DFT-HSE06 gives the (100) surface of TaAu5 [C2/m] (6.0 Å film) a calculated energy band gap of 0.00 eV.

DFT-HSE06 predicts that IrAsSe [P213] has an optical absorption threshold at 10 per micron of 2.902 eV, a 589 nm reflectivity of 35.14 %, a refractive index at 589 nm of 3.911, an optical extinction coefficient at a wavelength of 589 nm of 0.000, a refractive index at 193 nm of 2.319 and an optical extinction coefficient at a wavelength of 193 nm of 2.703.

DFT-PBEsol gives AgAlTe2 [P-4m2] a cell volume per atom of 29.9 Å³/atom. When AgAlTe2 (I-42d) is measured, the volume is 29.31 Å³/atom (diffraction).

DFT-r2SCAN gives Y₂CoAg [P4/mmm] (remark: doubtful) a net magnetic moment μ of 0.17 Bohr magnetons per atom.

MGGAC gives a neutral Ag vacancy defect (v_Ag) (next to 3 Ag, 3 Ir and 8 Sc) in Sc₄IrAg₃ [R-3m] (32-atom cell) a near-Fermi-level density of states (DOS, window half-width ≈ 0.4 eV) of 0.723 states/eV per atom.

DFT-PBEsol predicts that Ba₃Au₄Al₄ [I-42m] has a near-Fermi-level density of states (DOS, window half-width ≈ 0.4 eV) of 0.644 states/eV per atom.

EV93 predicts that the (001) surface of YAgSe₂ [P2₁2₁2₁] (6.8 Å film) has a CBM depth below vacuum of 3.34 eV.

DFT-r2SCAN gives Al substituting for Ga in GaB4P5 [R3m] (1 in 4) a near-Fermi-level density of states (DOS, window half-width ≈ 0.4 eV) of 0.067 states/eV per atom.